First-principles data

Task: estimate the PBEsol result for SiTa in I-4m2.
Answer: average volume per atom 16.4 Å3/atom

Q: What does rev-vdW-DF2 give for SrO in No. 129?
A: The average volume per atom is 16.7 Å3/atom.
In the lab, SrO (Fm-3m) shows a volume of 17.18 Å³/atom (diffraction).

Task: estimate the EAM (force field) result for CuAl2 in No. 164 (remark: doubtful: it relaxed to a cell whose proportions differ from the given one's by over 8%).
Answer: average volume per atom 15.2 Å3/atom
In experiments on CuAl2 (I4/mcm), the volume is 14.96 Å³/atom (diffraction).

Task: estimate the CHGNet 0.3.0+D3(BJ) (machine-learned potential) result for Al4SbAs3 in P-43m (-3% uniaxial strain along [001]).
Answer: average volume per atom 23.8 Å3/atom

Task: estimate the PET-OMat-S+D3(BJ) (machine-learned potential) result for α-quartz SiO2 in No. 154.
Answer: average volume per atom 12.6 Å3/atom
In experiments on it, the volume is 12.54 Å³/atom (diffraction).

Q: What does MACE-MPA-0 (machine-learned potential) give for ZnMn3O7 in R-3 (-2% biaxial strain in the (0001) plane)?
A: The average volume per atom is 11.2 Å3/atom.

Q: What does LDA give for CsCl-type FeCo?
A: The average volume per atom is 10.5 Å3/atom.
Experiment gives it a volume of 11.66 Å³/atom (diffraction).

Q: What does SevenNet-l3i5 (machine-learned potential) give for Sc2Sr2CAs2 in No. 187?
A: The average volume per atom is 25.0 Å3/atom.

Q: What does PBE give for cubic perovskite SnCaO3?
A: The average volume per atom is 13.3 Å3/atom.
Experimentally, it has a volume of 10.97 Å³/atom (diffraction).

Task: estimate the PET-OMat-S (machine-learned potential) result for AlCl2 in No. 52.
Answer: average volume per atom 34.7 Å3/atom

Task: estimate the MEAM (force field) result for 21R-SiC (uniaxial [0001] strain of -1%).
Answer: average volume per atom 10.3 Å3/atom
As measured, unstrained SiC (P3m1) has a volume of 10.34 Å³/atom (diffraction).

Q: What does PBE give for NiCoCu2 in No. 10?
A: The average volume per atom is 11.5 Å3/atom.

Q: What does PBEsol give for Cs2SnBrClI4 in I4mm?
A: The average volume per atom is 40.2 Å3/atom.

Task: estimate the PBE result for InAuCs2Br6 in No. 225 (external pressure of 2 GPa).
Answer: average volume per atom 32.7 Å3/atom

Q: What does RPBE give for CdBaSb2 in No. 139?
A: The average volume per atom is 34.3 Å3/atom.

Task: estimate the PET-OMAD-S+D3(BJ) (machine-learned potential) result for BiTaO4 in I41/amd (-1% uniaxial strain along [001]).
Answer: average volume per atom 15.3 Å3/atom
Measurements on unstrained BiTaO4 (Pnna) find a volume of 13.72 Å³/atom (diffraction).

Task: estimate the PBEsol result for Co2P in Fm-3m (+2.25% biaxial strain in the (001) plane).
Answer: average volume per atom 11.4 Å3/atom
Experiment gives unstrained Co2P (Pnma) a volume of 10.92 Å³/atom (diffraction).

Task: estimate the PBE+D3 result for trigonal Te in No. 152 (uniaxial [1-100] strain of +2%).
Answer: average volume per atom 34.0 Å3/atom
In the lab, unstrained Te (P3221) shows a volume of 33.77 Å³/atom (diffraction).

Q: What does r²SCAN give for BiMg in No. 187 (biaxial ε_∥ = -2%, (0001) plane) (remark: doubtful: it relaxed to a cell whose proportions differ from the given one's by over 8%)?
A: The average volume per atom is 27.1 Å3/atom.

Task: estimate the PBEsol result for TaFeSr2O6 in No. 123 (uniaxial [100] strain of +0.8%) (remark: doubtful).
Answer: average volume per atom 12.4 Å3/atom
Measurements on unstrained TaFeSr2O6 (P21/c) find a volume of 12.57 Å³/atom (diffraction).

Task: estimate the PBEsol result for Cu2AgPd in No. 123 (biaxial ε_∥ = -0.75%, (001) plane).
Answer: average volume per atom 13.5 Å3/atom

Q: What does SevenNet-0 (machine-learned potential) give for Os2ThSi2 in No. 139 (uniaxial [001] strain of -1.5%)?
A: The average volume per atom is 17.5 Å3/atom.

Q: What does PBE give for MoSi in No. 198 (biaxial ε_∥ = -1.2%, (110) plane)?
A: The average volume per atom is 14.3 Å3/atom.

Task: estimate the PBEsol result for BeLi2SiO4 in No. 7 (uniaxial [010] strain of +0.75%).
Answer: average volume per atom 8.9 Å3/atom
Measurements on unstrained BeLi2SiO4 (Pc) find a volume of 8.88 Å³/atom (diffraction).

Q: What does PBEsol give for TaVO5 in Pm?
A: The average volume per atom is 12.3 Å3/atom.
Experimentally, TaVO5 (Pnma) has a volume of 16.19 Å³/atom (diffraction).

Q: What does PBE give for ordered Ba0.5Sr0.5Zr0.5Ti0.5O3 in No. 216?
A: The average volume per atom is 13.8 Å3/atom.

Q: What does SevenNet-0+D3(BJ) (machine-learned potential) give for CdMnTe2 in R3m (-2.25% uniaxial strain along [11-20]) (remark: not the ground state)?
A: The average volume per atom is 32.3 Å3/atom.

Task: estimate the PBEsol result for Zr4C3N in No. 166.
Answer: average volume per atom 12.5 Å3/atom

Q: What does PBE give for α-PbO2-type MgF2?
A: The average volume per atom is 11.1 Å3/atom.
Experimentally, MgF2 (P42/mnm) has a volume of 10.73 Å³/atom (diffraction).

Task: estimate the SevenNet-l3i5+D3(BJ) (machine-learned potential) result for TaLaMg2O6 in No. 12.
Answer: average volume per atom 13.4 Å3/atom

Task: estimate the PET-OMat-S+D3(BJ) (machine-learned potential) result for Mo2WS4Se2 in No. 8 (uniaxial [010] strain of -1.5%).
Answer: average volume per atom 18.1 Å3/atom

Task: estimate the MACE-MPA-0+D3(BJ) (machine-learned potential) result for Li8SiO6 in P63cm.
Answer: average volume per atom 8.9 Å3/atom
In experiments on it, the volume is 9.03 Å³/atom (diffraction).